When MgZn₂O₃ (space group #164) (pressure: 12 GPa) is calculated with PBE+D4, the wavenumber of the lowest-lying optical phonon at the Brillouin zone centre (negative if imaginary) is 132.8 cm-1 and the ⟨ε_∞⟩ is 4.342.
We ran GGA-PBE on W₃Mn (space group #223) (keeping the W₃Re lattice) and found that its density of states within about 0.2 eV of the Fermi energy is 0.960 states/eV per atom, its spin polarization ratio near the Fermi energy is 57.31 % and its largest on-site spin moment is 1.196 μB.
We ran GFN1-xTB (tight binding) on ZrTi₄N₅ (space group #87) (under uniaxial strain of -1.5% in the [100] direction) and found that its strain energy is 2.014 meV/atom and its stress along the uniaxial loading direction (positive for tension) is -4.777 GPa.
When Cu₃Pt (space group #225) is calculated with GGA-PBEsol, the density of states within about 0.2 eV of the Fermi energy is 0.311 states/eV per atom and the average band velocity magnitude at E_F is 7.897 10⁵ m/s.
When MnCoIn (space group #216) is calculated with GGA-PBEsol, the calculated density is 7.280 g cm⁻³, the average nearest-neighbor distance is 2.568 Å, the lattice parameter along the a axis is 5.931 Å and the mean In-site bond distance (CN = 8) is 2.568 Å.
When Mg3Cd4SeTe6 (space group Cm) is calculated with PBEsol+D3, the theoretical minimum direct energy gap is 1.428 eV.
When ScBiSe2Te (space group R3m) is calculated with PBE+D3(BJ) (remark: doubtful), the static relative permittivity is 36.
When Si (space group #12) (-0.8% equibiaxial strain in (001)) is calculated with GFN1-xTB (tight binding), the volume is 23 Å³ per atom. In experiments on unstrained Si (Fd-3m), the volume is 20.02 Å³/atom (300 K, diffraction).
When Cd₂PCl (space group #160) (+2.4% equibiaxial strain in (0001)) is calculated with GGA-PBEsol, the volume is 28 Å³ per atom.
When Ba₂SrTi₃O₉ (space group #8) (biaxially strained by +1% in the (001) plane, cell otherwise fixed) is calculated with r²SCAN, the average nearest-neighbor distance is 2.059 Å, the shortest center-to-vertex distance in the Sr coordination polyhedron is 2.694 Å and the largest Sr–ligand distance in the first coordination shell is 2.986 Å.
We ran r2SCAN0 on Na₃LiS₄ (space group #156) (-1% equibiaxial strain in (0001)) and found that its theoretical energy gap is 3.3 eV.
When a nanosheet of WS₂ is calculated with revPBE, the average in-plane Young's modulus Y_2D is 134.9 N/m.
When Y2ZrO5 (space group Pnma) is calculated with MACE-MPA-0 (machine-learned potential), the volume is 15 Å³ per atom.
We ran PET-OMAD-S+D3(BJ) (machine-learned potential) on Pb₃LaTa₃O₁₂ (space group #160) (+2% [0001] uniaxial strain, lateral dimensions fixed) and found that its strain energy is 3.064 meV/atom and its stress along the uniaxial loading direction (positive for tension) is 3.353 GPa.
We ran GGA-PBEsol on HfSnS₄ (space group #65) (-0.75% equibiaxial strain in (001)) and found that its largest S–ligand distance in the first coordination shell is 2.619 Å and its ε_⊥ (normal to the (001) plane) is 0.641 %.
We ran GGA-PBE on Sr2ZrTiO6 (space group I4/m) (-3% biaxial strain in the (110) plane) and found that its theoretical energy gap is 2.7 eV.
We ran GGA-PBE on Sb₃O₇F (space group #65) (+1% equibiaxial strain in (010)) and found that its lattice parameter along the a axis is 6.572 Å, its unit-cell parameter b is 10.95 Å, its unit cell dimension c is 3.871 Å, its calculated density is 5.919 g cm⁻³, its average nearest-neighbor distance is 1.994 Å and its shortest center-to-vertex distance in the O coordination polyhedron is 1.935 Å.
When Co₃Ni₂Si₁₀ (space group #12) is calculated with PET-OMat-S (machine-learned potential), the Voigt–Reuss–Hill shear modulus is 54.50 GPa, the E_VRH is 146.5 GPa, the Poisson's ratio (Hill) is 0.344, the speed of sound (longitudinal, polycrystalline) is 6.826 km s⁻¹, the polycrystalline transverse sound velocity is 3.325 km s⁻¹ and the Debye temperature from elastic constants is 474.1 K.
We ran r²SCAN on a nanosheet of HgVSe₂S (keeping the HgPSe₂S lattice) (remark: doubtful) and found that its direction-averaged hole mass m_h (harmonic mean) is 5.360 m₀.
When FeCoPtNi (space group #47) (under uniaxial strain of -2% in the [010] direction) is calculated with PET-OMat-S (machine-learned potential), the strain energy is 2.077 meV/atom and the stress along the uniaxial loading direction (positive for tension) is -2.622 GPa.
We ran GGA-PBEsol on GeSiO4 (space group P-421m) and found that its wavenumber of the lowest-lying optical phonon at the Brillouin zone centre (negative if imaginary) is 185.5 cm-1, its ⟨ε_∞⟩ is 3.892, its static refractive index n(0) averaged over directions is 1.973 and its Δn (n_e − n_o) is 0.070.
We ran PBE+D3(BJ) on Re2S3Te (space group P3m1) and found that its calculated density is 8.863 g cm⁻³, its average nearest-neighbor distance is 2.445 Å, its lattice parameter along the a axis is 3.226 Å, its unit cell dimension c is 12.39 Å and its mean Re-site bond distance (CN = 6) is 2.483 Å.
We ran GGA-PBEsol on LuLa₄Sc₃Si₄ (space group #12) (+1% [001] uniaxial strain, lateral dimensions fixed) and found that its density of states within about 0.4 eV of the Fermi energy is 1.095 states/eV per atom, its strain energy is 0.904 meV/atom and its stress along the uniaxial loading direction (positive for tension) is 1.240 GPa.
We ran PET-OMat-S (machine-learned potential) on PdNi3Ge2Si2 (space group Pm) and found that its incompressibility is 141 GPa.
We ran GGA-PBE on Ga₂Al₂AsP₃ (space group #42) (under uniaxial strain of +2% in the [010] direction) and found that its average electron effective mass is 0.18 m₀.
When Ag2CaO2 (space group C2/c) is calculated with revPBE, the Voigt–Reuss–Hill shear modulus is 11.87 GPa, the E_VRH is 32.33 GPa, the Poisson's ratio (Hill) is 0.362, the speed of sound (longitudinal, polycrystalline) is 3.319 km s⁻¹ and the polycrystalline transverse sound velocity is 1.544 km s⁻¹.
We ran HSE06@PBE on K₄BeP₂ (space group #166) and found that its theoretical energy gap is 1.8 eV.
We ran revPBE on hcp Co (space group P63/mmc) and found that its wavenumber of the lowest-lying optical phonon at the Brillouin zone centre (negative if imaginary) is 144.1 cm-1.
When Fe₃Co₂Ni (space group #123) is calculated with LDA, the net magnetization is 2.0 μ_B/atom.
When cubic perovskite CsCdF₃ is calculated with WC, the theoretical minimum direct energy gap is 4.386 eV.
When Li₂SrTaNbO₇ (space group #123) is calculated with GGA-PBEsol, the lattice parameter along the a axis is 3.947 Å, the unit cell dimension c is 18.08 Å, the calculated density is 5.746 g cm⁻³ and the average nearest-neighbor distance is 2.029 Å.
We ran GGA-PBEsol on HfZrS₂Se₂ (space group #1) (P1-ordered, unlike-pair fraction 50%) and found that its volume is 30 Å³ per atom.